Calculated properties

| crystal | symmetry | case | expt. | functional | remark | result |
|---|---|---|---|---|---|---|
| WMoSi<sub>2</sub>C<sub>4</sub> | P3m1, trigonal | uniaxially strained by -1% along [0001] | - | HISS | - | DOS within ~0.2 eV of E<sub>F</sub> 0.233 states/eV per atom; E<sub>strained</sub> − E<sub>unstrained</sub> 1.813 meV per atom; uniaxial stress (tension positive) -5.061 GPa |
| Cu<sub>5</sub>Au | C2/m, monoclinic | - | - | GGA-PBEsol | - | ΔE<sub>f</sub> -0.01 eV per atom |
| VTiCN | R3m | at 7.5 GPa | - | SevenNet-l3i5 (machine-learned potential) | - | min. optical phonon freq. at Γ (imag. as negative) 146.1 cm^-1 |
| ZrV4Mo3 | P4/mmm | - | - | PBEsol+SOC | - | DOS within ~0.2 eV of E<sub>F</sub> 1.260 states/eV per atom |
| NbAs | I4<sub>1</sub>md, tetragonal | -1% biaxial strain parallel to (110) | unstrained NbAs (I41md): volume 17.39 Å³/atom (diffraction) | HISS | - | mean atomic volume 16.8 Å3/atom |
| TiCo<sub>7</sub> | Fm-3m, cubic | lattice parameters set to TiRh<sub>7</sub> values | - | PBEsol+DMFT | - | largest screened d-shell local moment in the paramagnetic phase 1.426 Bohr magnetons; largest unscreened (instantaneous) d-shell local moment 1.857 Bohr magnetons; quasiparticle mass enhancement 3.821 |
| Ir<sub>7</sub>In | Fm-3m, cubic | - | - | HSE | - | min. optical phonon freq. at Γ (imag. as negative) 93.23 cm^-1 |
| Ta<sub>2</sub>Nb<sub>2</sub>CN | Imm2, orthorhombic | lattice parameters set to Ta<sub>2</sub>Mo<sub>2</sub>CN values | - | r²SCAN | - | resistivity ρ at 300 K 75.2 μΩ cm |
| Li<sub>4</sub>ZnAs<sub>2</sub> | R-3m, rhombohedral | - | - | LDA+SOC | - | computed band gap E<sub>g</sub> 0.59 eV |
| Ba6SeSTe4 | C2/m, monoclinic | - | - | r²SCAN | - | mean atomic volume 40.8 Å3/atom |
| ordered W<sub>0.25</sub>Mo<sub>0.75</sub>N | P-3m1, trigonal | - | - | HSE | - | computed band gap E<sub>g</sub> 0.00 eV |
| FeCd<sub>2</sub>Ag | P4/mmm, tetragonal | +3% biaxial strain parallel to (001) | - | HSE12s | doubtful | E<sub>strained</sub> − E<sub>unstrained</sub> 8.294 meV per atom; mean in-plane stress σ<sub>∥</sub> (positive = tensile) 2.077 GPa |
| Co2GaGe2 | P-3m1 | - | - | MS-B86bl | - | ΔE<sub>f</sub> -0.24 eV per atom |
| 2H-MoTe<sub>2</sub> | - | uniaxially strained by -1.5% along [1-100] | unstrained MoTe2 (2H hexagonal, P63/mmc): a = 3.519, c = 13.963 Å (powder, 300 K, X-ray pair distribution function refinement); unstrained MoTe2 (P63/mmc): density 7.7 g/cm³ | r2SCAN+rVV10 | - | a 3.506 angstrom; c-axis lattice parameter 14.22 angstrom; ρ<sub>calc</sub> 7.632 g/cc; mean distance to the closest neighbouring atom 2.709 angstrom; shortest Te–neighbor distance in the first coordination shell 2.709 angstrom; longest Te–neighbour distance in the first coordination sphere 2.721 angstrom |
| Pd<sub>4</sub>Au<sub>4</sub>Ge | I4/mmm, tetragonal | - | - | r2SCAN+rVV10 | - | DOS within ~0.2 eV of E<sub>F</sub> 0.373 states/eV per atom |
| RbLiZnS<sub>2</sub> | C2/c, monoclinic | - | - | DFT-LDA | - | mean atomic volume 20.8 Å3/atom |